First-principles data

Rb2CaMgAs2 (P-4m2)
functional: HSE06 hybrid DFT
calculated direct band gap: 1.884 eV

PdO2 (P-3m1), on the lattice of NiO2
functional: HSE06+D3(BJ)
calculated direct band gap: 2.686 eV

Mg2GeO4 (Fd-3m)
functional: r2SCAN-L
calculated direct band gap: 3.575 eV
expt.: Mg2GeO4 (spinel, Fd-3m): optical gap 5.1 eV (film, spectroscopic ellipsometry)

SnCdS2 (Pm), constrained to the SnGeS2 lattice
functional: TASK
calculated direct band gap: 1.503 eV

Mg4Sn3GeP8 (P1)
functional: HSE06 hybrid DFT
calculated direct band gap: 2.280 eV

Na3InP2O8 (C2/m)
functional: HSE06 hybrid DFT
calculated direct band gap: 5.675 eV

PtS2Cl2 (C2/m), +0.8% [010] uniaxial strain
functional: rVV10
calculated direct band gap: 0.830 eV

LaAuSe2 (C2/m), -3% biaxial strain in the (001) plane
functional: M05-2X
calculated direct band gap: 4.407 eV

Mg2CuAlSe4 (I-42m), (100) plane strained biaxially by -3%
functional: HSE06 hybrid DFT
calculated direct band gap: 2.773 eV
strain energy per atom: 8.760 meV atom⁻¹
direction-averaged in-plane stress σ_ip (positive for tension): -1.980 GPa

ordered Mg0.75Hg0.25S0.5Se0.5 (R3m)
functional: HSE06 hybrid DFT
calculated direct band gap: 2.119 eV

InAlTe3 (P21/m), constrained to the BiAlTe3 lattice
functional: DFT-LDA
calculated direct band gap: 0.552 eV

MgGeSe2 (P63mc), constrained to the MgGeS2 lattice
functional: DSH
calculated direct band gap: 2.716 eV

γ-TaNO, -4.5% [001] uniaxial strain
functional: vdW-DF-cx
calculated direct band gap: 2.312 eV
expt.: unstrained TaNO (C2/m): smallest direct gap 2.59 eV (powder, optical)

MgInBr2Cl (P4/mmm), +2% [110] uniaxial strain
functional: LAK
calculated direct band gap: 3.264 eV

AgAlSe2 (P-4m2), +2.4% biaxial strain in the (001) plane, other dimensions held
functional: M06-SX
calculated direct band gap: 1.842 eV
expt.: unstrained AgAlSe2 (I-42d): band gap 2.55 eV

CuInTe2 (I-42d), -1% biaxial strain in the (110) plane
functional: PBEsol+D3
calculated direct band gap: 0.169 eV
expt.: CuInTe2 (chalcopyrite, I-42d): band gap 0.97 eV (single crystal, 1.1e+17 carriers per cm³, 300 K, n-type, annealed in In, optical absorption)

Ga4AlBN6 (R3), -2% [0001] uniaxial strain
functional: DD-r2SCANH
calculated direct band gap: 4.810 eV

SrTa2O6 (C2/m), constrained to the CaTa2O6 lattice
functional: HISS
calculated direct band gap: 6.581 eV
expt.: unstrained SrTa2O6 (orthorhombic, Pnma): band gap 4.4 eV

CsLiCdTe2 (I-4m2)
functional: HSE06 hybrid DFT
calculated direct band gap: 2.369 eV

Mg3Zn3SeTe5 (P3m1)
functional: DFT-LDA
calculated direct band gap: 0.533 eV

CuAlTe2 (Pm), under 2 GPa
functional: r2SCAN+D3(BJ)-ATM+SOC
calculated direct band gap: 0.877 eV
expt.: CuAlTe2 (I-42d) at ambient pressure: band gap 2.06 eV

2H-SiC (P63mc), -3% [0001] uniaxial strain
functional: DD-RSH-CAM
calculated direct band gap: 5.072 eV
expt.: unstrained SiC (cubic, F-43m): smallest direct gap 6.0 eV (300 K)

ordered Ga0.25Al0.75P0.5Sb0.5 (P-4m2), -1% [001] uniaxial strain
functional: HSE06 hybrid DFT
calculated direct band gap: 1.478 eV

BiSb3S6 (Pm)
functional: HSE06+D3(BJ)
calculated direct band gap: 0.977 eV

4H-Ge, (11-20) plane strained biaxially by +1.2%
functional: HSE12s
calculated direct band gap: 0.536 eV
strain energy per atom: 3.587 meV atom⁻¹
direction-averaged in-plane stress σ_ip (positive for tension): 2.122 GPa

ordered AlAs0.2Sb0.8 (Imm2), under 2 GPa
functional: HSE06 hybrid DFT
calculated direct band gap: 1.516 eV

Sc2AlF9 (P-3m1), (0001) plane strained biaxially by -0.8%
functional: DD-r2SCANH
calculated direct band gap: 13.56 eV

MgPb4Se5 (R3m)
functional: DFT (PBEsol)
calculated direct band gap: 0.992 eV

Cd2Hg2ZnS5 (I-4m2), -1% biaxial strain in the (001) plane
functional: HSE06 hybrid DFT
calculated direct band gap: 1.471 eV
strain energy per atom: 0.873 meV atom⁻¹
direction-averaged in-plane stress σ_ip (positive for tension): -0.576 GPa

Cs3Rb2AgSb2 (R-3m)
functional: HISS
calculated direct band gap: 2.018 eV

Cs2SrF4 (I4/mmm), (001) plane strained biaxially by -1%
functional: DFT (PBEsol)
calculated direct band gap: 5.839 eV

Pb4ZnS4Te (Imm2)
functional: r2SCAN meta-GGA
calculated direct band gap: 0.695 eV